First-principles data

Crystal & Space group & Case & expt. & Method & Remark & Result \\
\hline
SnTiBa2O6 & P4/mmm, No. 123 & +0.5% biaxial strain in the (001) plane & - & PBE & doubtful & hole conductivity effective mass (directional harmonic mean) 1.160 m_0 \\
Ni5Lu & P6/mmm, No. 191 & +2.4% biaxial strain in the (11-20) plane, other dimensions held & - & revPBE & - & magnetization M 0.2 μB per atom \\
Ni2SeTe & - & sheet, +2.4% uniaxial strain along a shortest lattice vector & - & PBEsol & - & avg. NN distance r_NN 2.336 Å; distance between the outermost atomic planes 3.398 Å; min. Se–1NN distance 2.283 Å; maximum first-shell bond length around selenium 2.341 Å; resulting in-plane strain in the transverse direction -0.940 % \\
ScSbSeTe2 & - & sheet & - & r2SCAN & - & calculated band gap 1.3 eV \\
PbCdS2 & P3m1, No. 156 & on the lattice of CdHgS2 & - & B3LYP & - & calculated band gap 1.6 eV \\
chromium phosphorus tetrasulfide & - & 2D sheet, +1% biaxial strain in its plane & - & PBEsol & - & largest on-site spin moment 2.619 μ_B; E_strained − E_unstrained 1.097 meV per atom; average in-plane stress (tensile positive) 0.700 N/m \\
ZnCaO2 & R3m, No. 160 & - & - & MACE-MPA-0+D3(BJ) (machine-learned potential) & - & ΔE_f -2.2 eV/atom \\
HgAsSe2 & R-3m, No. 166 & - & - & PBEsol & without LO-TO splitting & highest optical phonon frequency at Γ 186 cm⁻¹ \\
ScY2LaO6 & R3, No. 146 & - & - & r2SCAN & doubtful: it includes the strain energy of another functional's geometry & ΔE_f -3.8 eV/atom \\
HfFe6Si6 & P6/mmm & - & - & PBE & not the ground state & cell volume per atom 12 Å^3/atom \\
ordered Sn0.125Si0.375Ge0.5 & Pmm2, No. 25 & +2% biaxial strain in the (001) plane, other dimensions held & - & PBE0@PBE & doubtful: the step to a band edge, which was taken from another method's bands, may not hold here & calculated band gap 1.2 eV \\
Y3Ge6N11 & P4bm, No. 100 & - & - & PET-OMAD-S (machine-learned potential) & - & ΔE_f -0.7 eV/atom \\
LuRbS2 & R-3m, No. 166 & - & volume 26.25 Å³/atom (293 K, diffraction) & PET-MAD-S 1.6 (machine-learned potential) & - & cell volume per atom 26 Å^3/atom \\
ordered CdS0.4Se0.2Te0.4 & R3m, No. 160 & -2% biaxial strain in the (0001) plane & - & MACE-MPA-0 (machine-learned potential) & - & cell volume per atom 30 Å^3/atom \\
CoIrGe2 & P21, No. 4 & - & - & MACE-MPA-0 (machine-learned potential) & - & cell volume per atom 14 Å^3/atom \\
rocksalt titanium(IV) carbide & Fm-3m, No. 225 & - & formation enthalpy -184.1 kJ/mol, or -0.954 eV/atom (298.15 K, oxygen bomb calorimetry) & PBE & - & ΔE_f -0.9 eV/atom \\